Simulation summary

beta-Ge3N4; PBE0; theoretical bandgap energy 4.4 eV
Sn2PbSi (tin lead silicide) (P3m1); DFT-PBEsol; theoretical bandgap energy 0.0 eV
In3PAs2 (I-4m2); DFT-HSE06; theoretical bandgap energy 0.5 eV; vs experiment: In3PAs2 (alloy, F-43m): band gap 0.7 eV (0 K, transmission edge and photoluminescence)
GeSiN2O (Cc), [010] axis strained uniaxially by +2%; BLYP; theoretical bandgap energy 3.3 eV
intermetallic TiMoIr3Co3 (P-4m2); DFT-PBEsol; theoretical bandgap energy 0.0 eV
TiGe3O8 (C2/m); HSEsol; theoretical bandgap energy 3.3 eV
PbSi7C8 (P3m1), P = 8 GPa; DFT (LDA); theoretical bandgap energy 0.0 eV
Nb8Ni2SnSi (P422), +2.25% biaxial strain in the (110) plane; DFT-r2SCAN; theoretical bandgap energy 0.0 eV
hexagonal YAlO3; PW91; theoretical bandgap energy 3.6 eV
rutile-type CaBr2; DFT-r2SCAN; theoretical bandgap energy 5.0 eV
In2AlAs3 (indium aluminum arsenide) (P3m1); r²SCAN+rVV10; theoretical bandgap energy 0.7 eV
SrBiSbO6 (P312), P = 15 GPa; PBE+D3; theoretical bandgap energy 1.7 eV
Sc2GeSiO7 (Cm); optB88-vdW; theoretical bandgap energy 4.4 eV
HfZr2TiO8 (hafnium zirconium titanium oxide) (Cmm2), under biaxial strain of -3% in the (001) plane; DFT-HSE06; theoretical bandgap energy 4.4 eV
SnZn4S3Se2 (R3m); LAK; theoretical bandgap energy 0.3 eV
Sr2LaRuO6 (strontium lanthanum ruthenium oxide) (R-3), ε_biax = +3% in the (11-20) plane, all other strains zero; vdW-DF; theoretical bandgap energy 0.4 eV
Tl2SnSe3 (P-1); mBJ; theoretical bandgap energy 1.0 eV; vs experiment: Tl2SnSe3 (Pnma): band gap 1.3 eV
MgMn3Se4 (magnesium manganese selenide) (P-4m2); DFT-HSE06; theoretical bandgap energy 3.3 eV
GeBiSb3Te7 (P3m1), under biaxial strain of -4.5% in the (11-20) plane; DFT (LDA); theoretical bandgap energy 0.0 eV
AsF5 (I4/m), P = 1.5 GPa; HSE06@PBE; theoretical bandgap energy 6.0 eV
NaLaHf2O6 (I-42m); HSE06@PBE; theoretical bandgap energy 6.1 eV
wurtzite AlAs (P63mc), under biaxial strain of +2.4% in the (10-10) plane; GW (G0W0 from PBE); theoretical bandgap energy 2.0 eV; vs experiment: unstrained AlAs (F-43m): band gap 2.17 eV (298 K)
Mg2SSe (P3m1); GW (G0W0 from PBE); theoretical bandgap energy 4.3 eV
SiO2 (P6222), +1.5% biaxial strain in the (10-10) plane; DFT-PBE; theoretical bandgap energy 5.9 eV; vs experiment: unstrained SiO2 (quartz, P3121): band gap 9.0 eV (approximate)
Sr3BAsO3 (P63/mmc); r²SCAN+D3(BJ)-ATM; theoretical bandgap energy 2.4 eV
TaVN2 (tantalum vanadium nitride) (Imm2); DFT-PBE; theoretical bandgap energy 0.0 eV
Sr2PtPd3As4 (Cm), +2.4% biaxial strain in the (001) plane, other dimensions held; DFT-PBE; theoretical bandgap energy 0.0 eV
AuBiSbCl (R3m), P = 1 GPa; SCAN; theoretical bandgap energy 0.7 eV
Ca2Ni6P5 (calcium nickel phosphide) (I4/mmm), [001] axis strained uniaxially by -3%; DFT-r2SCAN; theoretical bandgap energy 0.0 eV
Cs2PbO3 (Cmc21), at 1 GPa; HSE06@PBE; theoretical bandgap energy 3.0 eV
Sn2Ge2SSe3 (Pm); rev-vdW-DF2; theoretical bandgap energy 0.6 eV
B1 CaO; DFT-HSE06; theoretical bandgap energy 5.3 eV; vs experiment: band gap 6.9 eV (rocksalt)